rhombohedral carbon dioxide (space group R-3c), at 1 GPa by DFT (LDA) => volume per atom 11.7 Å³ per atom; vs experimental value: CO2 (Pa-3) at ambient pressure: volume = 14.82 Å³/atom (150 K, diffraction)
thortveitite-type scandium pyrogermanate by DFT-PBEsol => volume per atom 12.4 Å³ per atom
rhombohedral Mg4S5Zn (space group R3m), uniaxially strained by -1.5% along [11-20] by LAK => theoretical lowest direct band-gap energy E_dir 3.673 eV
cubic strontium nickelate by DFT-HSE06 => mean density of states in a window of roughly ±0.2 eV centred on E_F 0.290 states/eV per atom
tetragonal Co4CuRhTi2 (space group P4/mmm), at 10 GPa by DFT-r2SCAN (remark: doubtful) => magnetic moment 0.46 Bohr magnetons per atom
tetragonal Cu2O4Sc2Te2Y (space group I4/mmm) by r2SCAN+D3(BJ) => mean density of states in a window of roughly ±0.4 eV centred on E_F 0.138 states/eV per atom
rhombohedral Al2Co4CrFe (space group R-3m) by LAK => theoretical energy band gap 0.00 eV
gamma′-trinickel aluminide by vdW-DF2 => magnetic moment 0.17 Bohr magnetons per atom; vs experimental value: saturation moment per atom = 0.0575 μB (L12)